With PBE0, we obtain for Cr2OSBr2 in Pmmn a calculated bandgap energy of 3.0 eV.
With PBEsol, we obtain for Sc2SbS in R-3m (cell parameters taken from Sc2BiS) an elastic stiffness c13 of 57.44 GPa, an elastic stiffness c33 of 132.0 GPa, an elastic stiffness c44 of 61.53 GPa, a Voigt-Reuss-Hill Poisson ratio ν_VRH of 0.249, a longitudinal wave velocity of the polycrystalline aggregate of 5.349 km s⁻¹ and a speed of sound (shear waves, polycrystal) of 3.093 km s⁻¹.
In the lab, Fe3Pt (Cu3Au (L1_2) type, ordered, Pm-3m) shows a saturation moment per atom of 2.2 μB (extrapolated to 0 K, magnetization). Calculations on Fe3Pt in P4/mmm with WC yield a magnetization M of 2.1 μB/atom.
Calculations on C14H24Pb2 in C2/m with rVV10 (remark: without LO-TO splitting) yield a top zone-centre optical mode of 3114 1/cm.
With PBEsol, we obtain for BaTaIrO6 in P312 an elastic stiffness c44 of 32.21 GPa, a max. atomic spin moment ms of 1.108 Bohr magnetons, a Voigt-Reuss-Hill Poisson ratio ν_VRH of 0.340, a longitudinal wave velocity of the polycrystalline aggregate of 4.402 km s⁻¹, a speed of sound (shear waves, polycrystal) of 2.165 km s⁻¹ and a θD from the mean sound velocity of 291.2 K.
With MS-PBEl, we obtain for LiNi3C in Pm-3m an average DOS within approximately ±0.2 eV of the Fermi level of 0.664 states/eV per atom, an electron spin polarization in an energy window around EF of 49.34 % and a max. atomic spin moment ms of 0.277 Bohr magnetons.
With MACE-MPA-0 (machine-learned potential), we obtain for Y3CoTe in P21/m (remark: without LO-TO splitting) a top zone-centre optical mode of 158 1/cm.
Calculations on Al2ZnN in Cmcm with PBEsol yield a cell volume per atom of 12 Å³/atom.
Calculations on CuGaTeS in Cc with PET-MAD-S 1.6 (machine-learned potential) yield a cell volume per atom of 23 Å³/atom.
Calculations on AgNaMnTe2 in F222 with GAM (remark: doubtful: it includes the strain energy of another functional's geometry) yield a formation energy from the elements of -0.2 eV/atom.
With PBEsol, we obtain for ZrTaTi2Si4 in Pmmm an average DOS within approximately ±0.2 eV of the Fermi level of 0.539 states/eV per atom.
Calculations on LaYAgAl in P4mm with SCAN yield an average DOS within approximately ±0.2 eV of the Fermi level of 0.691 states/eV per atom and a mean Fermi velocity ⟨vF⟩ of 3.371 10⁵ m/s.
Measurements on FePt (L1_0, P4/mmm) at ambient pressure find a magnetic anisotropy constant of 6.6 MJ/m³ (uniaxial Ku). Measurements on FePt (P4/mmm) find an ordered moment of 2.8 μB (for Fe, by neutron diffraction, on a bulk sample). With WC, we obtain for L10 FePt in P4/mmm (at a pressure of 2 GPa) an average DOS within approximately ±0.2 eV of the Fermi level of 0.632 states/eV per atom, a mean Fermi velocity ⟨vF⟩ of 5.073 10⁵ m/s, an electron spin polarization in an energy window around EF of -35.13 %, a max. atomic spin moment ms of 2.807 Bohr magnetons, a MAE (positive for easy axis) of 1.436 meV per atom and a magnetocrystalline anisotropy energy density (positive for an easy axis) of 17.09 MJ/m³.
With r2SCAN, we obtain for TaWMo2Co12 in P-6m2 (biaxial ε∥ = -2%, (0001) plane) an average DOS within approximately ±0.4 eV of the Fermi level of 0.654 states/eV per atom, an electron spin polarization in an energy window around EF of -11.83 %, a max. atomic spin moment ms of 0.823 Bohr magnetons, an E(ε) − E(0) of 17.83 meV per atom and a direction-averaged in-plane stress σip (positive for tension) of -12.73 GPa.
With vdW-DF3-opt1, we obtain for Cu3AsS2Se2 in Fmm2 (+1.6% biaxial strain in the (100) plane) a calculated bandgap energy of 0.0 eV.
Calculations on La2InTe in R-3m with r2SCAN yield an average DOS within approximately ±0.2 eV of the Fermi level of 0.510 states/eV per atom, a mean Fermi velocity ⟨vF⟩ of 4.463 10⁵ m/s and a ΔE relative to Cmcm of 86.34 meV per atom.
In experiments on unstrained In2Ge2O7 (C2/m), the band gap is 4.43 eV. With PBEsol, we obtain for monoclinic In2Ge2O7 (+3% shear, axes [001] and [010]) a calculated bandgap energy of 2.0 eV.
Calculations on Pd4GeSi in P4/mmm with r2SCAN yield an average DOS within approximately ±0.2 eV of the Fermi level of 0.325 states/eV per atom.
With rev-vdW-DF2, we obtain for Mo2O2ICl7 in P1 (biaxial ε∥ = -1.5%, (100) plane) (remark: doubtful) a reciprocal of the direction-averaged inverse hole effective mass of 1.836 m_0.
Calculations on K2Zr2O5 in C2/m (cell parameters taken from K2Ti2O5) with B3LYP yield a strong optical absorption onset E_onset at 10 μm⁻¹ of 6.683 eV, a reflectivity R(λ = 589 nm) of 8.262 %, a RI at 589 nm of 1.807, an extinction coefficient at 589 nm of 0.000, a RI at 193 nm of 2.262 and an extinction coefficient at 193 nm of 0.069.
Calculations on MgCuZn2O4 in I-42m (on the lattice of MgCdZn2O4) with r2SCAN yield a max. atomic spin moment ms of 0.659 Bohr magnetons.
Calculations on LiLuS2 in R-3m with LDA yield a reciprocal of the direction-averaged inverse hole effective mass of 0.795 m_0.
Calculations on Zn2CuGaSe4 in Amm2 with MACE-MPA-0 (machine-learned potential) (remark: without LO-TO splitting) yield a top zone-centre optical mode of 239 1/cm.
With MACE-MPA-0 (machine-learned potential), we obtain for Cd4Mn6TeS3Se6 in Pm a min. optical phonon freq. at Γ (imag. as negative) of 24.55 1/cm.
Experimentally, unstrained ZnAl2Se4 (I-4) has a volume of 23.58 Å³/atom (diffraction). Calculations on ZnAl2Se4 in R-3m (+1% biaxial strain in the (0001) plane) with rev-vdW-DF2 yield a cell volume per atom of 24 Å³/atom.
Calculations on alpha-CW2 in P-3m1 with PBEsol yield an incompressibility of 334 GPa.
With HSE06, we obtain for PbAl2O4 in P21/m a formation energy from the elements of -2.5 eV/atom.
Calculations on C4Cl3CoO4Ge in R3 with r²SCAN+D3(BJ) yield a min. optical phonon freq. at Γ (imag. as negative) of 55.35 1/cm.
With PBEsol+U, we obtain for MnNiS2O8 in P-3m1 (remark: doubtful) a reciprocal of the direction-averaged inverse hole effective mass of 2.181 m_0.
Calculations on RnF3 in P21/c with PET-MAD-S 1.6+D3(BJ) (machine-learned potential) (remark: without LO-TO splitting) yield a top zone-centre optical mode of 509 1/cm.
Calculations on SrTa2O6 in C2/m (+1% biaxial strain in the (100) plane) with r2SCAN yield an electron effective mass of 1.16 m_0.
Calculations on CaPbCl4 in C2/m with LDA yield a cell volume per atom of 27 Å³/atom.